Simulation summary

[DFT-PBE] BaSrHfNbO6 [Pmmm]: density = 6.989 g/cm³, mean distance to the nearest neighbour = 2.221 Å, lattice constant a = 4.126 Å, lattice constant b = 5.833 Å, lattice constant c = 5.848 Å, mean distance from the Nb site to its 5 nearest neighbours = 2.046 Å
[DFT-PBEsol] HfGeO4 [R-3m]: density = 8.814 g/cm³, mean distance to the nearest neighbour = 2.103 Å, mean distance from the Ge site to its 8 nearest neighbours = 2.100 Å
[DFT-PBE] CsCl-type CsAu [Pm-3m], -1.2% uniaxial strain along [001]: density = 6.598 g/cm³, mean distance to the nearest neighbour = 3.778 Å, shortest distance from Au to its first shell of neighbours = 3.778 Å, longest distance from Au to its first shell of neighbours = 3.778 Å, mean transverse strain = 0.290 % [observed: unstrained CsAu (CsCl type, Pm-3m): density 7.065 g/cm³]
[DFT-PBE] In4P2AsSb [Pmm2]: density = 5.036 g/cm³, mean distance to the nearest neighbour = 2.656 Å, lattice constant a = 4.375 Å, lattice constant b = 4.375 Å, lattice constant c = 12.37 Å, mean distance from the In site to its 4 nearest neighbours = 2.681 Å
[DFT-PBEsol] Sr2CaWO6 [Pmmn]: density = 5.763 g/cm³, mean distance to the nearest neighbour = 2.073 Å, lattice constant a = 5.735 Å, lattice constant b = 8.229 Å, lattice constant c = 6.046 Å, shortest distance from W to another atom = 1.882 Å
[DFT-PBE] NaBeAs [P63/mmc]: density = 3.094 g/cm³, mean distance to the nearest neighbour = 2.529 Å, lattice constant a = 3.834 Å, lattice constant c = 9.016 Å, mean distance from the Na site to its 12 nearest neighbours = 3.159 Å [observed: density 3.16 g/cm³ (Ni2In type, directly measured density), a = 3.82, c = 8.948 Å (single crystal, powder and single-crystal diffraction)]
[DFT-PBEsol] PbWO5 [Pm]: density = 8.050 g/cm³, mean distance to the nearest neighbour = 1.932 Å, lattice constant a = 3.787 Å, lattice constant b = 3.800 Å, lattice constant c = 6.758 Å, β of the conventional cell = 92.41 °
[rev-vdW-DF2] ScGe2SbS5 [P3m1]: density = 4.079 g/cm³, mean distance to the nearest neighbour = 2.627 Å, lattice constant a = 3.808 Å, lattice constant c = 15.31 Å, mean distance from the S site to its first shell of neighbours = 2.705 Å
[DFT-PBE] GeZr2O6 [Immm]: density = 6.088 g/cm³, mean distance to the nearest neighbour = 2.140 Å, lattice constant a = 3.554 Å, lattice constant b = 5.043 Å, lattice constant c = 10.69 Å, mean distance from the Ge site to its 8 nearest neighbours = 2.130 Å
[DFT-PBEsol] LuCo3Ag2 [P6/mmm]: density = 10.33 g/cm³, mean distance to the nearest neighbour = 2.570 Å, lattice constant a = 4.926 Å, lattice constant c = 4.341 Å, mean distance from the Lu site to its 18 nearest neighbours = 3.137 Å
[DFT-PBE] PbCO3 [R3m]: density = 6.364 g/cm³, mean distance to the nearest neighbour = 1.553 Å, lattice constant a = 5.246 Å, lattice constant c = 8.776 Å, mean distance from the Pb site to its 9 nearest neighbours = 2.739 Å [observed: PbCO3 (cerussite, Pnma): density 6.55 g/cm³]
[DFT-PBE] cubic SrTiO3 [Pm-3m], under biaxial strain of -3% in the (001) plane: density = 5.182 g/cm³, mean distance to the nearest neighbour = 2.090 Å, shortest distance from Ti to its first shell of neighbours = 1.911 Å, longest distance from Ti to its first shell of neighbours = 2.011 Å, strain normal to the (001) plane = 2.066 % [observed: unstrained SrTiO3 (isometric, Pm-3m): density 5.13 g/cm³ (single crystal)]
[DFT-PBE] Fe3PdN [Pm-3m], under biaxial strain of -1.2% in the (001) plane: density = 8.447 g/cm³, mean distance to the nearest neighbour = 2.072 Å, shortest distance from N to its first shell of neighbours = 1.906 Å, longest distance from N to its first shell of neighbours = 1.948 Å, strain normal to the (001) plane = 0.974 %
[PBE+D3(BJ)] ZrS2 [P-3m1]: density = 3.947 g/cm³, mean distance to the nearest neighbour = 2.557 Å, lattice constant a = 3.634 Å, lattice constant c = 5.717 Å, mean distance from the S site to its 3 nearest neighbours = 2.557 Å [observed: density 3.87 g/cm³ (C6 (CdI2 type), 298 K), a = 3.68, c = 5.85 Å (CdI2 type)]
[DFT-PBEsol] TiW2CN2 [Amm2]: density = 12.58 g/cm³, mean distance to the nearest neighbour = 2.151 Å, lattice constant a = 2.802 Å, lattice constant b = 2.884 Å, lattice constant c = 14.89 Å, mean distance from the Ti site to its 6 nearest neighbours = 2.187 Å
[PBE+D3(BJ)] Sn2ZrS6 [P-3m1]: density = 4.320 g/cm³, mean distance to the nearest neighbour = 2.573 Å, lattice constant a = 3.656 Å, lattice constant c = 17.30 Å, mean distance from the Zr site to its 6 nearest neighbours = 2.562 Å
[r2SCAN+D3(BJ)] Ga2TeSe [P-6m2] (remark: doubtful): density = 5.233 g/cm³
[DFT-PBE] Sc2Ni2N3Br3 [P-6m2]: density = 4.817 g/cm³, mean distance to the nearest neighbour = 2.217 Å, lattice constant a = 3.667 Å, lattice constant c = 14.48 Å, mean distance from the Br site to its first shell of neighbours = 2.619 Å
[DFT-PBE] Ce2ZrO6 [P-3m1]: density = 6.750 g/cm³, mean distance to the nearest neighbour = 2.266 Å, lattice constant a = 3.801 Å, lattice constant c = 9.193 Å, shortest distance from Zr to another atom = 2.157 Å
[PBE+D3(BJ)] ScTaSb2Cl2 [P2/m]: density = 6.509 g/cm³, mean distance to the nearest neighbour = 2.635 Å, lattice constant a = 6.498 Å, lattice constant b = 3.140 Å, lattice constant c = 6.784 Å, β of the conventional cell = 95.13 °
[DFT-PBE] Pb2CuMgO4 [P4/mmm]: density = 7.017 g/cm³, mean distance to the nearest neighbour = 2.068 Å, lattice constant a = 3.861 Å, lattice constant c = 8.989 Å, mean distance from the Mg site to its 2 nearest neighbours = 1.842 Å
[DFT-PBE] Fe2CoPt [Immm]: density = 11.84 g/cm³, mean distance to the nearest neighbour = 2.481 Å, lattice constant a = 2.895 Å, lattice constant b = 4.251 Å, lattice constant c = 8.338 Å, mean distance from the Pt site to its 12 nearest neighbours = 2.699 Å
[PBE+D3(BJ)] AgAlCl2Br2 [Cm]: density = 4.115 g/cm³, mean distance to the nearest neighbour = 2.458 Å, lattice constant a = 12.11 Å, lattice constant b = 3.631 Å, lattice constant c = 6.910 Å, β of the conventional cell = 103.8 °
[DFT-PBEsol] L12 Fe3Ga [Pm-3m], under biaxial strain of -0.75% in the (001) plane: density = 8.347 g/cm³, mean distance to the nearest neighbour = 2.539 Å, shortest distance from Ga to its first shell of neighbours = 2.539 Å, longest distance from Ga to its first shell of neighbours = 2.564 Å, strain normal to the (001) plane = 1.173 %